Computed values

When AlAs (F-43m) is measured, the volume is 22.67 Å³/atom (diffraction). We ran DFT-PBE on wurtzite AlAs [P63mc] and found that its V/N is 23.5 A^3/atom. We ran MACE-MPA-0+D3(BJ) (machine-learned potential) on Hf2SSe3 [P3m1] (+1% biaxial strain in the (0001) plane) and found that its V/N is 23.7 A^3/atom. We ran MACE-MPA-0 (machine-learned potential) on Hg₂Cd [I4/mmm, no. 139] (remark: doubtful: it relaxed to a cell whose proportions differ from the given one's by over 8%) and found that its V/N is 25.6 A^3/atom. When Bi₂CdS₄ [I4̄2d, no. 122] (at a pressure of 6 GPa) is calculated with DFT (LDA), the V/N is 19.9 A^3/atom. We ran DFT-PBEsol on Ba2LaTaO6 [C2/m] (-2% biaxial strain in the (001) plane) and found that its V/N is 15.7 A^3/atom. We ran RPBE on AuBS2 [I-42d] and found that its V/N is 16.8 A^3/atom. We ran DFT-r2SCAN on Ge₃C [P2/m, no. 10] and found that its V/N is 17.6 A^3/atom. We ran LAK on InGaAsSb [Pmm2, no. 25] and found that its V/N is 30.4 A^3/atom. We ran DFT-PBE on ordered Ga₀.₅Al₀.₅N [Pm, no. 6] and found that its V/N is 11.2 A^3/atom. We ran SevenNet-0 (machine-learned potential) on Mn₂AuZn [P4/mmm, no. 123] (uniaxial [110] strain of +2.25%) (remark: not the ground state) and found that its V/N is 16.0 A^3/atom. When In₂AlSb₃ [I4̄m2, no. 119] is calculated with PET-OMAD-S (machine-learned potential), the V/N is 32.6 A^3/atom. We ran DFT (LDA) on SrNiSnH [P4/nmm, no. 129] (biaxially strained by +2.4% in the (100) plane) and found that its V/N is 18.7 A^3/atom. We ran DFT-PBE on SnSi3Ge4 [P-4m2] (-1.6% uniaxial strain along [001]) and found that its V/N is 23.6 A^3/atom. When Ga₃AlP₃As [Cm, no. 8] (biaxially strained by -1.5% in the (001) plane) is calculated with GFN1-xTB (tight binding), the V/N is 22.0 A^3/atom. Experimentally, YAlO3 (P63/mmc) has a volume of 12.34 Å³/atom (diffraction). When cubic perovskite YAlO3 [Pm-3m] is calculated with DFT-PBEsol, the V/N is 10.0 A^3/atom. When MgZnO2 [R-3m] (+2.4% biaxial strain in the (0001) plane) is calculated with DFT-PBEsol, the V/N is 9.9 A^3/atom.